ordered CaZr$_{0.5}$Ti$_{0.5}$O$_{3}$ [No. 225] by HSE06 -> calculated smallest direct gap 3.996 eV
PbZrSr$_{2}$O$_{6}$ [No. 87] by HSE06@PBE -> calculated smallest direct gap 4.114 eV
LaYO$_{3}$ (lanthanum yttrium oxide) [No. 156] by HSEsol -> calculated smallest direct gap 5.912 eV
ordered Mg$_{0.5}$Cd$_{0.5}$F$_{2}$ [No. 65], (001) biaxial strain, ε = -0.5% by HSE06@PBE -> calculated smallest direct gap 6.542 eV
LiNbO3 [C2/m] by r²SCAN -> calculated smallest direct gap 4.197 eV [lab value: LiNbO3 (R3c): smallest direct gap = 3.8 eV (single crystal, optical absorption)]
ordered Mg$_{0.5}$Zn$_{0.5}$Se [No. 115], (100) biaxial strain, ε = +0.5% by PBE -> calculated smallest direct gap 1.674 eV
Te$_{2}$GeO$_{6}$ [No. 14], uniaxial strain ε = +2% along [001] by PBE0@PBE -> calculated smallest direct gap 6.125 eV
SbI3, sheet by LDA -> calculated smallest direct gap 2.260 eV
Y$_{3}$ScO$_{6}$ [No. 164] by HSEsol -> calculated smallest direct gap 4.730 eV
AgAuI2 [P3m1] by PBE0@PBE -> calculated smallest direct gap 2.362 eV
Sn3SSe5 [R3] by PBE+D3 -> calculated smallest direct gap 0.760 eV [lab value: Sn3SSe5 (alloy, P-3m1): optical gap = 1.41 eV (300 K, piezoreflectance)]
BaSrTi2O6 [P4/mmm, no. 123], keeping the BaSrHf2O6 lattice by rSCAN -> calculated smallest direct gap 1.972 eV [lab value: BaSrTi2O6 (alloy, Pm-3m): smallest direct gap = 3.96 eV (film, optical transmittance)]
ordered Ga$_{1.5}$Al$_{0.5}$O$_{3}$ [No. 8], +1% biaxial strain parallel to (100), zero out-of-plane strain by PBE0@PBE -> calculated smallest direct gap 4.771 eV [lab value: Ga1.5Al0.5O3 (alloy, monoclinic beta, C2/m): band gap = 5.15 eV (film, XPS energy loss onset)]
BaAlBO3F2 [P-62c], +0.75% uniaxial strain along [0001] by r²SCAN -> calculated smallest direct gap 7.330 eV [lab value: unstrained BaAlBO3F2 (P-62c): optical gap = 7.52 eV (UV absorption edge)]
ordered Sn$_{0.5}$Ge$_{0.5}$Te, free-standing 2D crystal, biaxial strain ε$_{∥}$ = +4% by PBEsol -> calculated smallest direct gap 0.992 eV
HfAl$_{2}$BaO$_{6}$ [No. 155] by PBEsol -> calculated smallest direct gap 3.202 eV